Simulation summary

formula; symmetry; functional; remark; formation energy per atom [eV atom⁻¹]; experiment
CdMnZn2; I4/mmm; LDA; -; 0.22; -
GaLiNbRh; F-43m; MS0; -; -0.62; -
Rb2Se5; C2/m; AM05; doubtful: it includes the strain energy of another functional's geometry; -0.59; -
pyrochlore Sc2Si2O7; Fd-3m; SevenNet-l3i5 (machine-learned potential); -; -3.07; -
BaSr3Y2O6; C2; vdW-DF-cx; doubtful: it includes the strain energy of another functional's geometry; -3.03; -
PSbSe; P4/nmm; GGA-PBEsol; -; 0.10; -
AuLaS3Sn; Cmcm; r²SCAN; -; -1.18; -
Al3As7Ga3In; R3m; PET-MAD-S 1.6 (machine-learned potential); -; -0.49; -
Be3HgSe7Zn3; R3m; SevenNet-0 (machine-learned potential); -; -0.61; -
CO2; Pa-3; RPA@r²SCAN; -; -1.38; -
Nb2ReSe8W; Pmm2; rVV10; -; -0.61; -
PbSe3Sn2; Immm; optPBE-vdW; -; -0.52; -
GeO7SnY2; Cm; HSE; -; -2.69; -
Ba2CaB2Se6; C2/m; PET-OMat-S (machine-learned potential); -; -1.14; -
Co3Cu2; R-3m; r²SCAN; -; 0.04; -
CaCdSi2Zn; I-4m2; RPA@r²SCAN; -; -0.15; -
Hf2SSeTe2; Pmm2; SCAN; doubtful: it includes the strain energy of another functional's geometry; -1.06; -
Cr4W5; I4/mmm; GGA-PBEsol; -; 0.08; -
Ag5SbO4Se; P4/nmm; TM; doubtful: it includes the strain energy of another functional's geometry; -0.46; -
Ca2O6Sc3; C2/m; LDA; doubtful: it includes the strain energy of another functional's geometry; -3.62; -
InNaSc2Se4; P2/m; r²SCAN; -; -1.59; -
Rb4NaH5; R-3m; SevenNet-0 (machine-learned potential); -; -0.17; -
Pt2Ag; Cmcm; rSCAN; doubtful: it includes the strain energy of another functional's geometry; 0.02; -
Cu4FeS5; I-4; BEEF-vdW; -; -0.30; -
Ca2FeO6Pb; I4/m; vdW-DF-cx; "not the ground state; doubtful: it includes the strain energy of another functional's geometry"; -2.01; -
GeNa2Sn3Te6; C2/m; SOGGA; doubtful: it includes the strain energy of another functional's geometry; -0.36; -
Cs2I6InLu; P4/mmm; GGA-PBEsol; -; -1.34; -
ZrTaAg8; C2/m; MS-B86bl; -; 0.07; -
CsRbP2O5; P1; GGA-PBEsol; -; -2.12; -
CrLiS2; P-3m1; LDA; "not the ground state; doubtful: it includes the strain energy of another functional's geometry"; -1.15; -
GaIr2Zn; Fm-3m; TM; -; -0.40; -
Na2O; P-3m1; MACE-MPA-0 (machine-learned potential); -; -1.18; Na2O (Fm-3m): formation enthalpy = -418 kJ/mol (298 K, NIST-JANAF thermochemical tables)